Calculations on NaCe2Y5Th2N10 (space group P3m1) with DFT (r2SCAN) yield a theoretical E<sub>gap</sub> of 0.00 eV.
With DFT (r2SCAN), we obtain for monoclinic LiSr<sub>2</sub>Mg<sub>2</sub>ScN<sub>4</sub> (space group P2<sub>1</sub>) a ρ of 3.80 g/cm3, a signed distance to the hull of all other phases (positive above) of 41 meV/atom and a cohesive energy of 4.19 eV per atom.
Calculations on monoclinic Sr<sub>3</sub>La<sub>2</sub>Te<sub>2</sub>O<sub>12</sub> (010) (space group P2<sub>1</sub>/c) with DFT (r2SCAN) yield a surface energy of 1.00 J m-2.
Calculations on Cu3PSeS3 (space group Pmn21) with r2SCAN+rVV10 yield a theoretical E<sub>gap</sub> of 1.12 eV. In experiments on it, the band gap is 2.06 eV (photoelectrochemical analysis).
With DFT (r2SCAN), we obtain for tetragonal SiSe<sub>2</sub> (space group I-42d) a high-frequency dielectric constant ε<sub>∞</sub> (r2SCAN) of 5.98.
Calculations on SrBeF4 (space group I41/amd) with DFT (r2SCAN) yield a ρ of 3.48 g/cm3, a signed distance to the hull of all other phases (positive above) of 28 meV/atom and a cohesive energy of 5.40 eV per atom.
With DFT (r2SCAN), we obtain for triclinic PrFeGe<sub>2</sub> (-111) (space group P-1) a surface energy of 0.93 J m-2.
Calculations on monoclinic ordered Bi<sub>2</sub>Te<sub>2.5</sub>S<sub>0.5</sub> (space group Cm) with vdW-DF-cx yield an E<sub>f</sub> of -0.23 eV per atom.
With r2SCAN+rVV10, we obtain for the (010) surface of P2Te3 (space group P21/c) a surface energy of 0.19 J m-2.
Calculations on monoclinic Cu<sub>2</sub>GeSe<sub>3</sub> (space group Cc) with hybrid DFT (HSE06) yield an E<sub>f</sub> of -0.35 eV per atom. Measurements on Cu2GeSe3 (Cc) find a formation enthalpy of -173.9 kJ/mol (powder, 298 K, EMF with a solid Cu+ electrolyte).
Calculations on Cu2CdSiS4 (space group Pc) with DFT (r2SCAN) yield a bulk modulus of 78 GPa.
With hybrid DFT (HSE06), we obtain for tetragonal Lu<sub>2</sub>Si<sub>2</sub>O<sub>7</sub> (space group P4<sub>1</sub>2<sub>1</sub>2) a net spin moment of 0.00 Bohr magnetons per atom.
Calculations on cubic Tl<sub>2</sub>Ba<sub>2</sub>Te<sub>3</sub> (space group I2<sub>1</sub>3) with r2SCAN+rVV10 yield a ρ of 6.39 g/cm3, a signed distance to the hull of all other phases (positive above) of 91 meV/atom and a cohesive energy of 3.65 eV per atom.
With DFT (PBEsol), we obtain for tetragonal LiB<sub>7</sub>As<sub>2</sub>P<sub>6</sub> (space group P-42m) an E<sub>f</sub> of -0.37 eV per atom.
Calculations on monoclinic Ba<sub>5</sub>Ag<sub>6</sub>C<sub>32</sub> (space group P2/m) with r2SCAN+rVV10 yield an E<sub>f</sub> of -0.09 eV per atom.
With DFT (r2SCAN), we obtain for NiAs-type BaO (space group P63/mmc) a theoretical direct band gap of 2.93 eV. In experiments on BaO (NaCl type, Fm-3m), the smallest direct gap is 3.98 eV (single crystal, 2 K, direct gap at X point).
With r2SCAN+U, we obtain for triclinic Ni<sub>19</sub>FeO<sub>20</sub> (space group P-1) a maximum local magnetic moment of 3.41 Bohr magnetons, a J<sub>s</sub> of 0.00 T and an E(lowest non-FM order) − E(FM) of -106 meV per magnetic atom.
With DFT (r2SCAN), we obtain for tetragonal KZnAs (space group P4/nmm) a theoretical direct band gap of 0.38 eV.
Calculations on Rb3Mg2ZnAs3 (space group Cmme) with HSE06+D3 yield a theoretical direct band gap of 1.90 eV, a theoretical band gap including spin-orbit coupling of 1.70 eV, a ρ of 4.26 g/cm3 and a signed distance to the hull of all other phases (positive above) of -3 meV/atom.
With DFT (r2SCAN), we obtain for forsterite (Mg2SiO4) (space group Pnma) a theoretical direct band gap of 5.66 eV. Measurements on Mg2SiO4 (Pnma) find a band gap of 8.7 eV (forsterite, 300 K, normal-incidence specular reflectance).
With DFT (r2SCAN), we obtain for triclinic GdAgHg<sub>7</sub>Cd<sub>3</sub>Te<sub>4</sub>Se<sub>8</sub> (100) (space group P1) a surface energy of 0.16 J m-2.
Calculations on hexagonal CdMo<sub>4</sub>S<sub>8</sub> (space group P6<sub>3</sub>/mmc) with DFT (r2SCAN) yield a mean atomic volume of 24.2 Å3/atom.
With DFT (r2SCAN), we obtain for orthorhombic Pd<sub>2</sub>CuAs<sub>6</sub> (space group Pca2<sub>1</sub>) a bulk modulus of 111 GPa.
Calculations on orthorhombic Cu<sub>3</sub>VSe<sub>2</sub>S<sub>2</sub> (110) (space group Cmm2) with DFT (r2SCAN) yield an E<sub>vac</sub> − E<sub>VBM</sub> of 4.52 eV.
Calculations on Fe2HfAl (space group Fm-3m) with DFT (r2SCAN) yield a net spin moment of 0.00 Bohr magnetons per atom.
Calculations on triclinic CsAsSeS<sub>5</sub> (space group P1) with r2SCAN+rVV10 yield a net spin moment of 0.00 Bohr magnetons per atom.
Calculations on a neutral N vacancy in triclinic Sr<sub>21</sub>B<sub>6</sub>N<sub>20</sub> (space group P1) with DFT (r2SCAN) yield a change in net magnetic moment per vacancy of 1 Bohr magnetons.
With r2SCAN+rVV10, we obtain for orthorhombic ZnH(OH) (space group Cmc2<sub>1</sub>) a mean atomic volume of 10.4 Å3/atom.
Calculations on cubic NaAg<sub>3</sub>O<sub>4</sub> (space group Pm-3n) with DFT (r2SCAN) yield a mean atomic volume of 12.7 Å3/atom.
Calculations on rhombohedral ordered Cd<sub>0.2</sub>Zn<sub>0.8</sub>Te (space group R3m) with r2SCAN+rVV10 yield a net spin moment of 0.00 Bohr magnetons per atom.
With DFT (r2SCAN), we obtain for a neutral S vacancy in trigonal Ra<sub>4</sub>CuAsS<sub>3</sub> (space group P-3m1) (S-rich growth conditions) a formation enthalpy of 4.84 eV.
With hybrid DFT (HSE06), we obtain for monoclinic K<sub>2</sub>MgSnO<sub>4</sub> (space group P2/c) a mean atomic volume of 13.4 Å3/atom.